Simulation summary

crystal  space group  case  method  remark  result  observed
tetragonal Ge2CO2  I-4m2, no. 119  -  MACE-MPA-0+D3(BJ) (machine-learned potential)  -  polycrystalline shear modulus in the Voigt-Reuss-Hill approximation 58.38 GPa; polycrystalline Young's modulus (Hill) 146.4 GPa; single-crystal elastic constant C11 287.0 GPa; single-crystal elastic constant C12 33.20 GPa; single-crystal elastic constant C13 60.38 GPa; single-crystal elastic constant C33 101.3 GPa  -
tetragonal CuInSe2  P-4m2, no. 115  neutral Cu self-interstitial, 32-site supercell  r²SCAN  -  largest displacement magnitude among host-lattice atoms 0.200 Å  -
rhombohedral YAlO3  R-3c, no. 167  substitutional Ba impurity at the Y site, 25% Ba doping  GGA-PBE  -  total spin magnetic moment of the cell 0.995 μB; maximum site-projected spin moment 0.201 μB  -
RuAl2  Fddd  -  LAK  -  theoretical maximum gap around the Fermi energy 0.263 eV; theoretical E_LUMO − E_HOMO 0.263 eV  band gap 0.3 eV (polycrystal, 95% dense, Arrhenius fit of resistivity above 500 K)
tetragonal Pd5Au3  I4/mmm, no. 139  -  GGA-PBEsol  -  cell volume per atom 15 Å3/atom  -
trigonal In2GaSbAs2(11-20) slab  P3m1, no. 156  d_slab = 4.4 Å  GGA-PBE  -  E_vac − E_VBM 5.0 eV  -
TiNbSi4  F222  Zr substituting for Ti, 1 in 6  GGA-PBEsol  -  near-Fermi-level density of states (DOS, window half-width ≈ 0.4 eV) 0.270 states/eV per atom  -
hexagonal CoVP2(11-20) slab  P6_3/mmc, no. 194  d_slab = 8.2 Å  GGA-PBE  -  surface energy per unit area 1.9 J/m^2  -
PbCdSSe  R3m  neutral S interstitial, 28-atom cell, from the pure elements  r²SCAN+rVV10  -  formation energy 1.0 eV  -
trigonal PtSb2(10-10) slab  P-3m1, no. 164  d_slab = 10.4 Å  GGA-PBE  -  near-Fermi-level density of states (DOS, window half-width ≈ 0.2 eV) 0.453 states/eV per atom  -
Pb  -  (0001)-cut slab, around 12 Å in thickness  PBEsol+SOC  -  theoretical E_gap 0.0 eV  -
In2TeSe  R3m  sheet, 2 layers  revPBE+D3  -  theoretical E_gap 0.8 eV  -
monoclinic SnPtS4  P2/m, no. 10  -  PBE+D3(BJ)  -  a 5.285 Å; b-axis lattice constant 3.630 Å; unit cell dimension c 6.252 Å; ρ 6.121 g/cm^3; average nearest-neighbor distance 2.430 Å; average bond length from Sn to its 6 closest atoms 2.568 Å  -
tetragonal K2WBr5Cl  I4mm, no. 107  -  SevenNet-l3i5 (machine-learned potential)  -  enthalpy of formation -1.2 eV atom⁻¹  -
monoclinic Ge3SiO8  C2, no. 5  -  PBE0@PBE  -  theoretical E_gap 6.3 eV  -
tetragonal WTaCuAl5  P4/mmm, no. 123  substitutional Zn impurity at the Cu site, 1 out of 4  GGA-PBE  -  near-Fermi-level density of states (DOS, window half-width ≈ 0.4 eV) 0.299 states/eV per atom  -
trigonal Mg3P2(11-20) slab  P-3m1, no. 164  d_slab = 12.4 Å  GGA-PBE  doubtful: it includes the strain energy of another functional's geometry  surface energy per unit area 0.9 J/m^2  -
rock-salt SrTe  -  neutral vacant Sr site, 32-site supercell  GGA-PBE  -  theoretical maximum gap around the Fermi energy 1.881 eV; theoretical E_LUMO − E_HOMO 0.000 eV  undoped SrTe (Fm-3m): smallest direct gap 3.6 eV (optical spectroscopy)
monoclinic HfTiGe2Si2(1 0 0) slab  C2, no. 5  d_slab = 8.8 Å  RPBE  -  WF 3.8 eV  -
rhombohedral Mg3Zn2O5  R-3m, no. 166  substitutional Bi impurity at the Zn site, 1 out of 14  GGA-PBEsol  -  energy of substitution 4.1 eV  -
NbSnPtSe6  -  free-standing 2D crystal  GGA-PBEsol  -  near-Fermi-level density of states (DOS, window half-width ≈ 0.4 eV) 0.383 states/eV per atom  -
C  R-3m  sheet, 3 layers  rev-vdW-DF2  -  cleavage energy Ecl 0.4 J/m^2  -
Zr3CN2  I4/mmm  (001) surface, 6.9 Å film  r²SCAN  -  WF 2.2 eV  -
beta-Ge3N4(0001) slab  -  d_slab = 6.2 Å  GGA-PBE  -  average nearest-neighbor distance 1.796 Å; film thickness measured between the outermost atomic centers 5.286 Å; shortest interatomic contact 1.743 Å  -